When anatase-type tin dioxide [I4_1/amd] is calculated with GGA-PBEsol, the low-frequency dielectric constant is 9.6. Experimentally, SnO2 (P42/mnm) has a static permittivity of 9 (ceramic).

We ran SG4 on Hg4Se2Te3Zn [I-4m2] and found that its G_H is 14.80 GPa, its isotropic Young's modulus in the Voigt–Reuss–Hill (VRH) scheme is 40.13 GPa, its elastic stiffness constant C11 is 71.40 GPa, its elastic stiffness constant C12 is 27.45 GPa, its elastic stiffness constant C13 is 40.56 GPa and its elastic stiffness constant C33 is 57.92 GPa.

When BrCdCl2Rb [P4/mmm] (-1% strain applied along the [001] axis) is calculated with DFT-LDA, the effective mass of electrons is 0.19 m_0.

When Au2Pd3Y3 [P-62m] is calculated with r²SCAN, the density is 9.661 g/cc, the mean NN distance is 2.847 angstrom, the unit-cell edge length a is 7.111 angstrom, the cell length c is 3.846 angstrom and the mean bond length between the Pd site and its 12 nearest neighbours is 3.145 angstrom.

When GeMo3Nb3Pb [R3] is calculated with HSE (remark: without LO-TO splitting), the highest phonon wavenumber at q = 0 (without LO–TO splitting) is 242 cm^-1.

We ran GGA-PBEsol on MnPtRh2 [P4/mmm] (pressurized to 2.5 GPa) and found that its magnetic moment is 0.73 μB/atom.

We ran optPBE-vdW on C6H6Te6 [P21/c] (remark: doubtful) and found that its hole eff. mass (directional harmonic avg.) is 1.589 m_0.

We ran HSE on rock salt neptunium monoselenide and found that its density of electronic states g(E) within roughly 0.2 eV on either side of the Fermi level is 1.134 states/eV per atom, its spin polarization around the Fermi energy is 69.57 % and its maximum local spin moment is 3.762 μB. Measurements on it find an ordered moment of 1.3 μB (for Np).

When Ba3ZrTi2O9 [Pmm2] (+2% biaxial strain in the (010) plane) is calculated with GGA-PBEsol, the volume is 13.8 Å^3/atom.

When Mn (manganese) [P6_3/mmc] is calculated with MEAM (force field), the volume is 12.5 Å^3/atom. Measurements on Mn (I-43m) find a volume of 12.20 Å³/atom (diffraction).

We ran r²SCAN on Ga2Te5 (digallium pentatelluride) [I4/m] (under +1.12% shear between [001] and [100]) (remark: doubtful) and found that its effective mass of electrons is 0.21 m_0.

We ran HSE on ordered GeSe0.5Te0.5 [Pmn2_1] and found that its theoretical band gap is 0.81 eV.